First-principles data

rock-salt VN (space group Fm-3m) | LDA | cell volume per atom 8 Å³ per atom [observed: volume = 8.82 Å³/atom (293 K, diffraction)]
tetragonal GeSiSn₂ (space group P4̄m2, tetragonal) | PBEsol | cell volume per atom 28 Å³ per atom
rhombohedral CdO₂Zn (space group R3m, rhombohedral) | PBE | cell volume per atom 15 Å³ per atom
Ga2AlAs3 (space group Imm2), +1% biaxial strain in the (001) plane | GFN1-xTB (tight binding) | cell volume per atom 23 Å³ per atom
trigonal MoS₃TeW (space group P3m1, trigonal) | PBE+D3(BJ) | cell volume per atom 19 Å³ per atom
hexagonal Nb₃Sn (space group P6₃/mmc, hexagonal) | PBE | cell volume per atom 19 Å³ per atom [observed: Nb3Sn (Pm-3n): volume = 18.64 Å³/atom (diffraction)]
orthorhombic B₂Mg₃O₆ (space group Pnnm, orthorhombic), ε_biax = +1.5% in the (010) plane | PBEsol | cell volume per atom 9 Å³ per atom [observed: unstrained B2Mg3O6 (Pnnm): volume = 9.29 Å³/atom (diffraction)]
monoclinic Cd₂Hg₂STe₃ (space group Pm, monoclinic), ε_biax = +2.4% in the (100) plane | PBEsol | cell volume per atom 32 Å³ per atom
monoclinic HfO2 (space group P21/c), +1.5% biaxial strain in the (001) plane | PBEsol | cell volume per atom 11 Å³ per atom [observed: unstrained HfO2 (P21/c): volume = 11.53 Å³/atom (diffraction)]
Ga2AlP3 (space group I-4m2) | GFN1-xTB (tight binding) | cell volume per atom 22 Å³ per atom
marcasite-type As₂Ru (space group Pnnm, orthorhombic), external pressure of 4 GPa | PBE | cell volume per atom 17 Å³ per atom [observed: As2Ru (Pnnm) at ambient pressure: volume = 16.61 Å³/atom (diffraction)]
brookite TiO2 (space group Pbca) | rigid-ion Morse (force field) | cell volume per atom 11 Å³ per atom [observed: volume = 10.72 Å³/atom (diffraction)]